Simulation summary

tetragonal ordered InSb0.5As0.5 (#115) by PBE -> mean atomic volume 33 Å3/atom
wurtzite CuCl (#186) by GFN1-xTB (tight binding) -> mean atomic volume 21 Å3/atom; vs lab value: volume = 21.25 Å³/atom (diffraction)
HfZr2TiO8 (Pm), +0.5% uniaxial strain along [001] by LDA -> mh* (harmonic average over directions) 2.485 m0, strain energy Es 0.032 meV atom⁻¹, applied uniaxial stress (σ > 0 for tension) 0.201 GPa
rhombohedral ZnSiSb2 (#160) by revTPSS -> density of states within about 0.2 eV of the Fermi energy 0.218 states/eV per atom, Fermi-surface average of vF 4.651 10⁵ m/s
Cd2HfSnO6 (R3) by MACE-MPA-0 (machine-learned potential) -> lowest q = 0 optical phonon frequency ν_opt (minus sign if imaginary) 53.19 cm-1
trigonal ZrTa2C2Si (#164) by MACE-MPA-0 (machine-learned potential) -> c44 59.82 GPa, Poisson's ratio (Hill) 0.329, longitudinal acoustic velocity (polycrystalline average) 5.461 km s⁻¹, transverse acoustic velocity vT in polycrystalline form 2.754 km s⁻¹, elastic-constant Debye temperature TD 383.0 K
monoclinic LaScSi2O7 (#5) by PBEsol -> mean atomic volume 13 Å3/atom
monoclinic Mo3Fe3AlGe (#6), (010) biaxial strain, ε = +2.4% by SCAN -> net spin moment 0.9 μB per atom
cubic ZrN (#225), lattice parameters set to InN values by PBEsol -> bulk modulus 205 GPa; vs lab value: unstrained ZrN (Fm-3m): bulk modulus = 248 GPa
inverse Heusler Mn2CoGe (#216) by LDA -> density of states within about 0.2 eV of the Fermi energy 0.854 states/eV per atom, Fermi-surface average of vF 1.270 10⁵ m/s, spin polarization around the Fermi energy 92.74 %, largest atomic spin magnetic moment 2.466 μ_B
Pt4Zn3Ga3 (P2/m), +1.6% biaxial strain in the (001) plane by PBE -> lattice constant a 5.379 Å, lattice constant b 4.325 Å, lattice parameter c 7.277 Å, volumetric mass density 11.63 g/cc, mean distance to the closest neighbouring atom 2.553 Å, smallest first-neighbour distance of platinum 2.519 Å
SnGe3C4 (R-3m) by PW91 (remark: doubtful: it includes the strain energy of another functional's geometry) -> E − E(Pm ordering) 22.71 meV atom⁻¹
tetragonal NaAl2NbO6 (#99) by SevenNet-l3i5 (machine-learned potential) -> mean atomic volume 13 Å3/atom
marcasite FeTe2 (#58), uniaxially strained by -2% along [010] by PBE (remark: without LO-TO splitting) -> highest optical phonon frequency at Γ 272 cm-1
MoVS3Te, sheet, +2.4% biaxial strain in its plane by PBEsol -> net spin moment 0.0 μB per atom
orthorhombic ordered W0.75Mo0.25Se2 (#44), (001) biaxial strain, ε = +0.5% by PBE+D3(BJ) -> first-shell Se bond distance (max.) 2.539 Å, εzz (z normal to the (001) plane) -0.127 %